DFT results

thallium(I) telluride [Fm-3m, No. 225] / r²SCAN+rVV10 / formation energy from the elements: -0.2 eV atom⁻¹; vs measured: Tl2Te (C2/c): formation enthalpy = -19.2 kcal/mol (298 K)
Ra3BiO3Br3 [R3m, No. 160] / r²SCAN+rVV10 / density ρ: 6.43 g/cc / formation energy with respect to competing phases: 45 meV/atom / atomisation energy per atom: 4.42 eV atom⁻¹
LiTeF5 [P4/n, No. 85] / DD-r²SCANH with spin-orbit coupling / DD-r²SCANH direct–fundamental gap difference E_g,dir − E_g: 0.00 eV
Na3CoAl2O6 [P-3m1] / r²SCAN+U / formation energy from the elements: -2.4 eV atom⁻¹
Ag5(PO4)Te [P4/nmm, No. 129] / r²SCAN+rVV10 / formation energy from the elements: -1.0 eV atom⁻¹
zinc indium sulfide [I-4, No. 82], start: r²SCAN / G₀W₀@r²SCAN / minimum direct gap from r²SCAN-based G₀W₀: 3.02 eV / minimum direct gap minus fundamental gap from G0W0 on top of r2SCAN: 0.00 eV; vs measured: ZnIn2S4 (hexagonal, P63mc): band gap = 2.5 eV (powder, 300 K, UV-Vis diffuse reflectance)
zircon-type hafnium silicate, temperature: 1200 / PET-MAD corrected by r²SCAN / max(α_a, α_b, α_c) − min(α_a, α_b, α_c) for 300–1200 K (MD, DFT-corrected potential): 3.2 ×10⁻⁶ K⁻¹ / magnitude of the average coefficient of linear thermal expansion between 300 and 1200 K: 5.3 ×10⁻⁶ K⁻¹
KAuS [Cmcm] / r²SCAN+rVV10 / computed min. direct gap: 2.62 eV
MgZnO2 [I41/amd, No. 141] / r2SCAN / volume: 10 A^3/atom
LaAc3Fe4O12 [P4/nbm, No. 125] / r²SCAN+U / largest local moment: 3.91 μB / μ_0M_s: 0.00 T / energy of the lowest non-ferromagnetic order relative to the ferromagnetic state: -271.3 meV per magnetic atom
Li4NiCu7Si4 [P-43m, No. 215] / the RPA on formation and cohesion (on PBEsol's orbitals) / RPA formation energy: -0.23 eV atom⁻¹
TeO3 [P6322], no spin / r2SCAN / volume: 11 A^3/atom; vs measured: TeO3 (R-3c): volume = 11.35 Å³/atom (diffraction)